DFT results

marcasite lithium superoxide was studied in r2SCANh, where its calculated least direct gap equals 1.93 eV and its density equals 2.38 g/cm³.
Mn2AgAsSe (Cm) was studied in r2SCAN+rVV10, where its largest atomic moment equals 4.15 μB, its magnetisation equals 0.00 T and its lead of parallel spins over the best other order equals -275 meV per magnetic atom.
Within r2SCAN, TlAgW2O8 (P-1) is found to have a volume of 13.1 Å³ per atom.
Ba3Zr2O7 (I4/mmm) was studied in HSE06, where its net moment equals 0.00 μB per atom.
ScNiSi (P4/nmm) was studied in r2SCAN (remark: the magnetic order is undecided), where its largest atomic moment equals 0.54 μB, its magnetisation equals 0.17 T, its size of the spin polarisation at Fermi level equals 15 % and its lead of parallel spins over the best other order equals 2 meV per magnetic atom.
Hg2PtI6 (P-1) was studied in optB86b-vdW, where its net moment equals 0.00 μB per atom.
KBaAsO4 (Pnma) was studied in GW (G0W0@r2SCAN), where its calculated band gap equals 7.22 eV.
Li2MgGe (Fm-3m) was studied in HSE06, where its energy of formation equals -0.30 eV per atom.
Within r2SCAN+U, Rb2NaCeF6 (Fm-3m) is found to have an energy of formation of -3.53 eV per atom.
cubic perovskite barium zirconium sulfide was studied in HSE06, where its calculated least direct gap equals 1.65 eV. In the lab, BaZrS3 (Pnma) shows a band gap of 1.92 eV (single crystal, 295 K, band-to-band photoluminescence).
MgCrP2O7 (P-1) was studied in r2SCAN+U, where its calculated band gap equals 2.86 eV.
CsLuSnS4 (P2_1/m) was studied in r2SCAN+rVV10, where its volume equals 29.8 Å³ per atom.
FeOsO4 (P2/c) was studied in r2SCAN, where its energy of formation equals -1.35 eV per atom.
LiSnTeI (P4/nmm) was studied in r2SCAN+rVV10, where its energy of formation equals -0.80 eV per atom.
Within PBE, TiNb4Si3 (I4/mcm) is found to have a net moment of 0.00 μB per atom.
Hf3Zr2Ir13Pd2 (P4/mmm) was studied in r2SCAN, where its calculated band gap equals 0.00 eV.